Computed values

Q: What does DD-RSH-CAM give for neutral V<sub>Ti</sub> in TiSi<sub>4</sub>C<sub>5</sub> (space group I-4, #82) (40-atom host supercell) (remark: doubtful: the moment doesn't fit the electron count, so bands are partly filled on this k-mesh)?
A: The computed widest DOS gap near the Fermi level E<sub>F</sub> is 0.980 eV, the computed E<sub>gap</sub> (HOMO-LUMO) is 0.000 eV, the net μ<sub>spin</sub> per cell is 2.254 μ_B and the largest on-site spin moment is 0.260 μ_B.

Q: What does HSE06 hybrid DFT give for PbAl<sub>2</sub>TiO<sub>6</sub> (space group C2/c, #15)?
A: The computed widest DOS gap near the Fermi level E<sub>F</sub> is 4.903 eV and the computed E<sub>gap</sub> (HOMO-LUMO) is 4.903 eV.

Q: What does HSE06 hybrid DFT give for Zn<sub>Nb</sub> in wolframite-type InNbO<sub>4</sub> (on 1 of 4 sublattice sites)?
A: The computed widest DOS gap near the Fermi level E<sub>F</sub> is 2.421 eV, the computed E<sub>gap</sub> (HOMO-LUMO) is 0.621 eV, the net μ<sub>spin</sub> per cell is 3 μ_B and the largest on-site spin moment is 0.874 μ_B.

Task: estimate the CAM-B3LYP result for As<sub>Se</sub> (site 2 of 3) in Cs<sub>2</sub>P<sub>2</sub>MnSe<sub>6</sub> (space group P2<sub>1</sub>/c, #14) (8.33% As doping).
Answer: computed widest DOS gap near the Fermi level E<sub>F</sub> 3.865 eV, computed E<sub>gap</sub> (HOMO-LUMO) 3.865 eV, net μ<sub>spin</sub> per cell 9 μ_B and largest on-site spin moment 4.506 μ_B
In the lab, undoped Cs2P2MnSe6 (P21/c) shows a band gap of 2.19 eV (powder, 295 K, diffuse reflectance).

Q: What does HSEsol give for Eu2SiS4 (space group P21/m)?
A: The computed widest DOS gap near the Fermi level E<sub>F</sub> is 1.493 eV, the computed E<sub>gap</sub> (HOMO-LUMO) is 1.493 eV and the largest on-site spin moment is 6.931 μ_B.

Task: estimate the r2SCAN meta-GGA result for Cl<sub>O</sub> (site 2 of 3) in K<sub>6</sub>Fe<sub>2</sub>O<sub>5</sub> (space group Cm, #8) (on 1 of 10 sublattice sites).
Answer: computed widest DOS gap near the Fermi level E<sub>F</sub> 1.540 eV and computed E<sub>gap</sub> (HOMO-LUMO) 1.540 eV

Task: estimate the DD-r²SCANH result for neutral V<sub>Te</sub> (4-fold site) in Cs<sub>2</sub>Te<sub>3</sub> (space group Immm, #71) (35-atom host supercell) (remark: doubtful: a hybrid seldom loses a moment, so this one has probably kept a false state from its start).
Answer: computed widest DOS gap near the Fermi level E<sub>F</sub> 1.728 eV, net μ<sub>spin</sub> per cell 0.000 μ_B and largest on-site spin moment 0.060 μ_B

Q: What does r2SCAN meta-GGA give for Si<sub>Se</sub> in Bi<sub>2</sub>O<sub>2</sub>Se (space group I4/mmm, #139) (on 1 of 5 sublattice sites)?
A: The computed widest DOS gap near the Fermi level E<sub>F</sub> is 0.202 eV and the computed E<sub>gap</sub> (HOMO-LUMO) is 0.202 eV.

Task: estimate the HSE06 hybrid DFT result for Li<sub>Na</sub> in KNaTa<sub>2</sub>O<sub>6</sub> (space group Fm-3m, #225) (on 1 of 4 sublattice sites).
Answer: computed widest DOS gap near the Fermi level E<sub>F</sub> 3.652 eV and computed E<sub>gap</sub> (HOMO-LUMO) 3.652 eV

Task: estimate the WC result for GaAlBAs<sub>3</sub> (space group Pm, #6).
Answer: computed widest DOS gap near the Fermi level E<sub>F</sub> 0.670 eV and computed E<sub>gap</sub> (HOMO-LUMO) 0.670 eV

Q: What does DFT-LDA give for F substituting for O (site 2 of 3) in Ta2O5 (space group Cmmm) (5% F)?
A: The computed widest DOS gap near the Fermi level E<sub>F</sub> is 1.819 eV and the computed E<sub>gap</sub> (HOMO-LUMO) is 0.000 eV.
Measurements on undoped Ta2O5 (phase not stated) find a band gap of 4.2 eV (300 K).

Q: What does DFT (PBEsol) give for neutral V<sub>Ge</sub> (site 2 of 2) in LuGe<sub>2</sub>TaO<sub>8</sub> (space group I-4, #82) (24-atom host supercell) (remark: doubtful)?
A: The computed widest DOS gap near the Fermi level E<sub>F</sub> is 2.772 eV.